When YRuSn3 (I4mm) is calculated with HSE06, the density of states within about 0.2 eV of the Fermi energy is 0.315 states/eV per atom.
We ran GGA-PBEsol on Ca3MgMo4O16 (C2) and found that its average volume per atom is 12.2 Å³/atom.
We ran GGA-PBEsol on Te_Po in rock-salt strontium polonide (1 in every 16 substituted) and found that its calculated maximum bandgap in the neighbourhood of the Fermi energy is 1.418 eV and its calculated electronic gap between occupied and empty levels is 1.418 eV.
When Au2AgZn4 (R-3m) is calculated with HSE12s, the calculated energy gap is 0.00 eV.
We ran GGA-PBEsol on Au5In8Sb2 (Cm) and found that its density of states within about 0.4 eV of the Fermi energy is 0.342 states/eV per atom.
We ran HSE06 on Ti_Hf in BaHfN2 (P4/nmm) (1 in every 8 substituted) and found that its calculated maximum bandgap in the neighbourhood of the Fermi energy is 2.250 eV and its calculated electronic gap between occupied and empty levels is 2.250 eV. In experiments on undoped BaHfN2 (P4/nmm), the band gap is 2.17 eV (polycrystal, optical absorption edge).
When Te_S (next to 2 Be) in MgBe2S3 (Cc) (1 in every 18 substituted) is calculated with HSE06, the calculated maximum bandgap in the neighbourhood of the Fermi energy is 3.637 eV and the calculated electronic gap between occupied and empty levels is 3.637 eV.
We ran HSE06 on the (010) surface of SrLaGa2 (P21/m) (6.5 Å film) and found that its WF is 2.92 eV.
We ran HSE06 on Al5P2AsSb2(100) surface (Imm2) (d_slab = 6.1 Å) and found that its calculated energy gap is 0.69 eV.
When HfNi2Te3 (C2/m) is calculated with r²SCAN+rVV10 (remark: doubtful: it includes the strain energy of another functional's geometry), the ΔEf is -0.50 eV atom⁻¹.
When LiCuIn4AsPS4 (Pmn21) is calculated with revM11, the calculated energy gap is 5.82 eV.
When AgIn8 (I4/mmm) is calculated with GAM, the density of states within about 0.2 eV of the Fermi energy is 0.440 states/eV per atom.
We ran HISS+SOC on the (110) surface of Ru2RhAl3 (P4/mmm) (8.4 Å film) and found that its density of states within about 0.2 eV of the Fermi energy is 0.335 states/eV per atom.
When O_C (site 1 of 2) in Nb4WC2N3 (P3m1) (1 in every 8 substituted) is calculated with r²SCAN, the lattice constant a is 2.963 Å, the c is 14.38 Å, the mean distance between the dopant and its 6 nearest neighbours is 2.265 Å and the ΔV_atom/V_atom is -0.281 %.
We ran LDA on Y2ZnMnO6 (C2/m) and found that its largest single-site spin moment (m_max) is 2.878 μB.
We ran r²SCAN on a (11-20) film of Co3Cu (about 7 Å thick ({110} on the underlying cubic axes)) and found that its magnetic moment is 1.38 μB per atom.